{"formula": "ZnTe", "sg": "F-43m", "xc": "B3LYP", "effective isotropic shear modulus μ [GPa]": 23.6, "E_iso [GPa]": 59.5, "isotropic Poisson ratio ν": 0.259, "c11 [GPa]": 62.6, "c12 [GPa]": 30.6, "c13 [GPa]": 30.6, "experiment": "shear modulus = 23.5 GPa, Young's modulus = 61.1 GPa, Poisson's ratio = 0.3, C11 = 71.5 GPa (cubic, single crystal, 298 K), C12 = 40.7 GPa (300 K)"}
{"formula": "intermetallic Mn3Sn", "sg": "#194", "xc": "r²SCAN+D4", "effective isotropic shear modulus μ [GPa]": 42.7, "E_iso [GPa]": 107, "isotropic Poisson ratio ν": 0.255}
{"formula": "C54 TiSi2", "sg": "#70", "xc": "DFT (LDA)", "effective isotropic shear modulus μ [GPa]": 124, "E_iso [GPa]": 296, "isotropic Poisson ratio ν": 0.191, "c11 [GPa]": 346, "c12 [GPa]": 33.5, "c13 [GPa]": 93.6, "experiment": "shear modulus = 115 GPa, Young's modulus = 255.6 GPa (ceramic, 293 K, hot pressed, grain size 20-30 um), Poisson's ratio = 0.24"}
{"formula": "rutile GeO2", "sg": "#136", "xc": "r²SCAN+D3", "effective isotropic shear modulus μ [GPa]": 151, "E_iso [GPa]": 378, "isotropic Poisson ratio ν": 0.256, "c11 [GPa]": 335, "c12 [GPa]": 195, "c13 [GPa]": 182, "experiment": "shear modulus = 150 GPa (tetragonal, isotropic average), Young's modulus = 378 GPa (tetragonal), Poisson's ratio = 0.256 (rutile, 293 K, Hill average of single-crystal elastic constants, ultrasonic pulse), C11 = 337.2 GPa (rutile structure, 298 K), C12 = 188.2 GPa (rutile structure, 298 K), C13 = 187.4 GPa (rutile structure, 298 K)"}
{"formula": "FeSiO3", "sg": "#61", "xc": "hybrid DFT (HSE06)", "effective isotropic shear modulus μ [GPa]": 50.5, "E_iso [GPa]": 124, "isotropic Poisson ratio ν": 0.226, "c11 [GPa]": 131, "c12 [GPa]": 44.7, "c13 [GPa]": 24.9, "experiment": "shear modulus = 52 GPa (ferrosilite (orthorhombic pyroxene), single crystal, 298 K, isotropic average), Poisson's ratio = 0.28 (295 K, Voigt-Reuss-Hill average of measured elastic constants)"}
{"formula": "hcp Sc", "sg": "P63/mmc", "xc": "HSE06+D3", "effective isotropic shear modulus μ [GPa]": 45.7, "E_iso [GPa]": 111, "isotropic Poisson ratio ν": 0.213, "c11 [GPa]": 126, "c12 [GPa]": 49.7, "c13 [GPa]": 17.8, "experiment": "shear modulus = 28.8 GPa (296 K, low reliability), Young's modulus = 74.4 GPa (hexagonal), Poisson's ratio = 0.279 (polycrystal, 295 K), C11 = 98.1 GPa (α, close-packed hexagonal, single crystal, 300 K), C12 = 39.7 GPa (hexagonal, single crystal, 298 K), C13 = 29.4 GPa (hcp, single crystal, 298 K)"}
{"formula": "sodium manganese fluoride NaMnF3", "sg": "#62", "xc": "B3LYP", "effective isotropic shear modulus μ [GPa]": 27.9, "E_iso [GPa]": 73.0, "isotropic Poisson ratio ν": 0.307, "c11 [GPa]": 116, "c12 [GPa]": 41.3, "c13 [GPa]": 49.8}
{"formula": "zinc-blende CdSe", "sg": "F-43m", "xc": "OFR2", "effective isotropic shear modulus μ [GPa]": 14.6, "E_iso [GPa]": 40.2, "isotropic Poisson ratio ν": 0.373, "c11 [GPa]": 63.5, "c12 [GPa]": 47.1, "c13 [GPa]": 47.1, "experiment": "CdSe (F-43m): Young's modulus = 53 GPa (film, on GaSb (211)B substrate, nanoindentation); CdSe (P63mc): shear modulus = 15.3 GPa, Poisson's ratio = 0.37"}
{"formula": "palladium chromium oxide PdCrO2", "sg": "#166", "xc": "LAK", "effective isotropic shear modulus μ [GPa]": 72.6, "E_iso [GPa]": 191, "isotropic Poisson ratio ν": 0.318, "c11 [GPa]": 258, "c12 [GPa]": 96.0, "c13 [GPa]": 112}
{"formula": "rock-salt CrN", "sg": "Fm-3m", "xc": "AM05", "effective isotropic shear modulus μ [GPa]": 181, "E_iso [GPa]": 447, "isotropic Poisson ratio ν": 0.233, "experiment": "Young's modulus = 400 GPa (B1-NaCl); CrN (Fm-3m): Poisson's ratio = 0.22 (film)"}
{"formula": "chalcopyrite ZnSnAs2", "sg": "I-42d", "xc": "rev-vdW-DF2", "effective isotropic shear modulus μ [GPa]": 30.6, "E_iso [GPa]": 77.6, "isotropic Poisson ratio ν": 0.267, "c11 [GPa]": 81.6, "c12 [GPa]": 42.4, "c13 [GPa]": 41.8, "experiment": "Young's modulus = 97.7 GPa"}
{"formula": "terbium boride TbB4", "sg": "#127", "xc": "vdW-DF2", "effective isotropic shear modulus μ [GPa]": 135, "E_iso [GPa]": 320, "isotropic Poisson ratio ν": 0.186, "c11 [GPa]": 414, "c12 [GPa]": 73.2, "c13 [GPa]": 39.0}